Calculated properties

With Boltzmann equation in PET-OMat, on a structure that the potential relaxed and DFT didn't, we obtain for NiPtO₃ in No. 148 (temperature: 300, grain: 50) a mean lattice thermal conductivity at 300 K by the Boltzmann equation in a learned potential of 20.55 W/(m K), a lattice thermal conductivity in its best direction at 300 K by the Boltzmann equation in a learned potential of 23.79 W/(m K), a lattice thermal conductivity in its worst direction at 300 K by the Boltzmann equation in a learned potential of 14.07 W/(m K), a ratio of the best direction's lattice thermal conductivity to the worst's at 300 K by the Boltzmann equation in a learned potential of 1.69, a mean lattice thermal conductivity with one isotope of each element at 300 K by the Boltzmann equation in a learned potential of 20.79 W/(m K) and a mean width of the phonons, as a share of their frequency, at 300 K by the Boltzmann equation in a learned potential of 0.89 %. Calculations on PdV₄O₉ in No. 85 (temperature: 300) with Boltzmann equation in PET-OMat, on a structure that the potential relaxed and DFT didn't yield a mean lattice thermal conductivity at 300 K by the Boltzmann equation in a learned potential of 8.27 W/(m K), a lattice thermal conductivity in its best direction at 300 K by the Boltzmann equation in a learned potential of 11.14 W/(m K), a lattice thermal conductivity in its worst direction at 300 K by the Boltzmann equation in a learned potential of 6.83 W/(m K), a ratio of the best direction's lattice thermal conductivity to the worst's at 300 K by the Boltzmann equation in a learned potential of 1.63, a mean lattice thermal conductivity with one isotope of each element at 300 K by the Boltzmann equation in a learned potential of 8.35 W/(m K) and a mean width of the phonons, as a share of their frequency, at 300 K by the Boltzmann equation in a learned potential of 2.41 %. With Boltzmann equation in PET-MAD, on a structure that the potential relaxed and DFT didn't, we obtain for Y₂TeS₂ in No. 164 (temperature: 300) a mean lattice thermal conductivity at 300 K by the Boltzmann equation in a learned potential of 2.94 W/(m K), a lattice thermal conductivity in its best direction at 300 K by the Boltzmann equation in a learned potential of 3.07 W/(m K), a lattice thermal conductivity in its worst direction at 300 K by the Boltzmann equation in a learned potential of 2.87 W/(m K), a ratio of the best direction's lattice thermal conductivity to the worst's at 300 K by the Boltzmann equation in a learned potential of 1.07, a mean lattice thermal conductivity with one isotope of each element at 300 K by the Boltzmann equation in a learned potential of 2.97 W/(m K) and a mean width of the phonons, as a share of their frequency, at 300 K by the Boltzmann equation in a learned potential of 2.25 %. With Boltzmann equation in PET-MAD, on a structure that the potential relaxed and DFT didn't, we obtain for MgZnNI in No. 61 (temperature: 300) a mean lattice thermal conductivity at 300 K by the Boltzmann equation in a learned potential of 0.68 W/(m K), a lattice thermal conductivity in its best direction at 300 K by the Boltzmann equation in a learned potential of 0.82 W/(m K), a lattice thermal conductivity in its worst direction at 300 K by the Boltzmann equation in a learned potential of 0.60 W/(m K), a ratio of the best direction's lattice thermal conductivity to the worst's at 300 K by the Boltzmann equation in a learned potential of 1.37, a mean lattice thermal conductivity with one isotope of each element at 300 K by the Boltzmann equation in a learned potential of 0.69 W/(m K) and a mean width of the phonons, as a share of their frequency, at 300 K by the Boltzmann equation in a learned potential of 7.05 %. With Boltzmann equation in PET-MAD, on a structure that the potential relaxed and DFT didn't, we obtain for GeW24O50 in P3 (temperature: 300, grain: 50) a mean lattice thermal conductivity at 300 K by the Boltzmann equation in a learned potential of 14.21 W/(m K), a lattice thermal conductivity in its best direction at 300 K by the Boltzmann equation in a learned potential of 17.54 W/(m K), a lattice thermal conductivity in its worst direction at 300 K by the Boltzmann equation in a learned potential of 12.55 W/(m K), a ratio of the best direction's lattice thermal conductivity to the worst's at 300 K by the Boltzmann equation in a learned potential of 1.40, a mean lattice thermal conductivity with one isotope of each element at 300 K by the Boltzmann equation in a learned potential of 14.31 W/(m K) and a mean width of the phonons, as a share of their frequency, at 300 K by the Boltzmann equation in a learned potential of 0.60 %. With Boltzmann equation in PET-MAD, on a structure that the potential relaxed and DFT didn't, we obtain for MgAl₂C₂ in No. 164 (temperature: 300) a mean lattice thermal conductivity at 300 K by the Boltzmann equation in a learned potential of 20.51 W/(m K), a lattice thermal conductivity in its best direction at 300 K by the Boltzmann equation in a learned potential of 22.37 W/(m K), a lattice thermal conductivity in its worst direction at 300 K by the Boltzmann equation in a learned potential of 16.78 W/(m K), a ratio of the best direction's lattice thermal conductivity to the worst's at 300 K by the Boltzmann equation in a learned potential of 1.33, a mean lattice thermal conductivity with one isotope of each element at 300 K by the Boltzmann equation in a learned potential of 21.10 W/(m K) and a mean width of the phonons, as a share of their frequency, at 300 K by the Boltzmann equation in a learned potential of 1.36 %. Calculations on Pt₂TiO₆ in No. 136 (temperature: 300) with Boltzmann equation in PET-MAD, on a structure that the potential relaxed and DFT didn't yield a mean lattice thermal conductivity at 300 K by the Boltzmann equation in a learned potential of 29.94 W/(m K), a lattice thermal conductivity in its best direction at 300 K by the Boltzmann equation in a learned potential of 34.08 W/(m K), a lattice thermal conductivity in its worst direction at 300 K by the Boltzmann equation in a learned potential of 27.87 W/(m K), a ratio of the best direction's lattice thermal conductivity to the worst's at 300 K by the Boltzmann equation in a learned potential of 1.22, a mean lattice thermal conductivity with one isotope of each element at 300 K by the Boltzmann equation in a learned potential of 30.22 W/(m K) and a mean width of the phonons, as a share of their frequency, at 300 K by the Boltzmann equation in a learned potential of 0.76 %. Calculations on Cs₃InSb₂ in No. 72 (temperature: 300) with Boltzmann equation in PET-MAD, on a structure that the potential relaxed and DFT didn't yield a mean lattice thermal conductivity at 300 K by the Boltzmann equation in a learned potential of 0.39 W/(m K), a lattice thermal conductivity in its best direction at 300 K by the Boltzmann equation in a learned potential of 0.53 W/(m K), a lattice thermal conductivity in its worst direction at 300 K by the Boltzmann equation in a learned potential of 0.27 W/(m K), a ratio of the best direction's lattice thermal conductivity to the worst's at 300 K by the Boltzmann equation in a learned potential of 1.99, a mean lattice thermal conductivity with one isotope of each element at 300 K by the Boltzmann equation in a learned potential of 0.39 W/(m K) and a mean width of the phonons, as a share of their frequency, at 300 K by the Boltzmann equation in a learned potential of 3.80 %. Calculations on Ba₃PbMn₃O₁₀ in No. 36 (temperature: 300) with Boltzmann equation in PET-OMat, on a structure that the potential relaxed and DFT didn't yield a mean lattice thermal conductivity at 300 K by the Boltzmann equation in a learned potential of 1.03 W/(m K), a lattice thermal conductivity in its best direction at 300 K by the Boltzmann equation in a learned potential of 1.29 W/(m K), a lattice thermal conductivity in its worst direction at 300 K by the Boltzmann equation in a learned potential of 0.65 W/(m K), a ratio of the best direction's lattice thermal conductivity to the worst's at 300 K by the Boltzmann equation in a learned potential of 2.00, a mean lattice thermal conductivity with one isotope of each element at 300 K by the Boltzmann equation in a learned potential of 1.03 W/(m K) and a mean width of the phonons, as a share of their frequency, at 300 K by the Boltzmann equation in a learned potential of 4.14 %. With Boltzmann equation in PET-MAD, on a structure that the potential relaxed and DFT didn't, we obtain for Mg₂ThSiN₄ in No. 152 (temperature: 300) a mean lattice thermal conductivity at 300 K by the Boltzmann equation in a learned potential of 1.93 W/(m K), a lattice thermal conductivity in its best direction at 300 K by the Boltzmann equation in a learned potential of 2.59 W/(m K), a lattice thermal conductivity in its worst direction at 300 K by the Boltzmann equation in a learned potential of 1.61 W/(m K), a ratio of the best direction's lattice thermal conductivity to the worst's at 300 K by the Boltzmann equation in a learned potential of 1.61, a mean lattice thermal conductivity with one isotope of each element at 300 K by the Boltzmann equation in a learned potential of 1.95 W/(m K) and a mean width of the phonons, as a share of their frequency, at 300 K by the Boltzmann equation in a learned potential of 3.75 %. With Boltzmann equation in PET-MAD, on a structure that the potential relaxed and DFT didn't, we obtain for Mg₃Sb₂ (magnesium antimonide) in No. 10 (temperature: 300) a mean lattice thermal conductivity at 300 K by the Boltzmann equation in a learned potential of 0.58 W/(m K), a lattice thermal conductivity in its best direction at 300 K by the Boltzmann equation in a learned potential of 0.83 W/(m K), a lattice thermal conductivity in its worst direction at 300 K by the Boltzmann equation in a learned potential of 0.39 W/(m K), a ratio of the best direction's lattice thermal conductivity to the worst's at 300 K by the Boltzmann equation in a learned potential of 2.12, a mean lattice thermal conductivity with one isotope of each element at 300 K by the Boltzmann equation in a learned potential of 0.59 W/(m K) and a mean width of the phonons, as a share of their frequency, at 300 K by the Boltzmann equation in a learned potential of 7.66 %. When Mg3Sb2 (P-3m1) is measured, the thermal conductivity is 2.08 W/(m K) (295 K). With Boltzmann equation in PET-MAD, on a structure that the potential relaxed and DFT didn't, we obtain for Ba2ZnWO6 in Fm-3m (temperature: 300) a mean lattice thermal conductivity at 300 K by the Boltzmann equation in a learned potential of 4.66 W/(m K), a lattice thermal conductivity in its best direction at 300 K by the Boltzmann equation in a learned potential of 4.66 W/(m K), a lattice thermal conductivity in its worst direction at 300 K by the Boltzmann equation in a learned potential of 4.66 W/(m K), a ratio of the best direction's lattice thermal conductivity to the worst's at 300 K by the Boltzmann equation in a learned potential of 1.00, a mean lattice thermal conductivity with one isotope of each element at 300 K by the Boltzmann equation in a learned potential of 4.70 W/(m K) and a mean width of the phonons, as a share of their frequency, at 300 K by the Boltzmann equation in a learned potential of 2.28 %. With Boltzmann equation in PET-MAD, on a structure that the potential relaxed and DFT didn't, we obtain for Ag₇Co₇Au₆Rh₆O₂₆ in No. 148 (temperature: 300, grain: 50) a mean lattice thermal conductivity at 300 K by the Boltzmann equation in a learned potential of 18.73 W/(m K), a lattice thermal conductivity in its best direction at 300 K by the Boltzmann equation in a learned potential of 20.28 W/(m K), a lattice thermal conductivity in its worst direction at 300 K by the Boltzmann equation in a learned potential of 15.63 W/(m K), a ratio of the best direction's lattice thermal conductivity to the worst's at 300 K by the Boltzmann equation in a learned potential of 1.30, a mean lattice thermal conductivity with one isotope of each element at 300 K by the Boltzmann equation in a learned potential of 18.90 W/(m K) and a mean width of the phonons, as a share of their frequency, at 300 K by the Boltzmann equation in a learned potential of 0.51 %. Calculations on MgBe₅Pd₂Te₈ in No. 115 (temperature: 300) with Boltzmann equation in PET-MAD, on a structure that the potential relaxed and DFT didn't yield a mean lattice thermal conductivity at 300 K by the Boltzmann equation in a learned potential of 10.00 W/(m K), a lattice thermal conductivity in its best direction at 300 K by the Boltzmann equation in a learned potential of 13.58 W/(m K), a lattice thermal conductivity in its worst direction at 300 K by the Boltzmann equation in a learned potential of 2.84 W/(m K), a ratio of the best direction's lattice thermal conductivity to the worst's at 300 K by the Boltzmann equation in a learned potential of 4.79, a mean lattice thermal conductivity with one isotope of each element at 300 K by the Boltzmann equation in a learned potential of 11.13 W/(m K) and a mean width of the phonons, as a share of their frequency, at 300 K by the Boltzmann equation in a learned potential of 0.59 %. With Boltzmann equation in PET-MAD, on a structure that the potential relaxed and DFT didn't, we obtain for Rb₃CuO₃ in No. 14 (temperature: 300) a mean lattice thermal conductivity at 300 K by the Boltzmann equation in a learned potential of 0.66 W/(m K), a lattice thermal conductivity in its best direction at 300 K by the Boltzmann equation in a learned potential of 0.78 W/(m K), a lattice thermal conductivity in its worst direction at 300 K by the Boltzmann equation in a learned potential of 0.47 W/(m K), a ratio of the best direction's lattice thermal conductivity to the worst's at 300 K by the Boltzmann equation in a learned potential of 1.67, a mean lattice thermal conductivity with one isotope of each element at 300 K by the Boltzmann equation in a learned potential of 0.66 W/(m K) and a mean width of the phonons, as a share of their frequency, at 300 K by the Boltzmann equation in a learned potential of 6.10 %. Calculations on CuAlSi2As4 in I-4 (temperature: 300) with Boltzmann equation in PET-MAD, on a structure that the potential relaxed and DFT didn't yield a mean lattice thermal conductivity at 300 K by the Boltzmann equation in a learned potential of 22.75 W/(m K), a lattice thermal conductivity in its best direction at 300 K by the Boltzmann equation in a learned potential of 23.59 W/(m K), a lattice thermal conductivity in its worst direction at 300 K by the Boltzmann equation in a learned potential of 21.07 W/(m K), a ratio of the best direction's lattice thermal conductivity to the worst's at 300 K by the Boltzmann equation in a learned potential of 1.12, a mean lattice thermal conductivity with one isotope of each element at 300 K by the Boltzmann equation in a learned potential of 23.02 W/(m K) and a mean width of the phonons, as a share of their frequency, at 300 K by the Boltzmann equation in a learned potential of 0.62 %.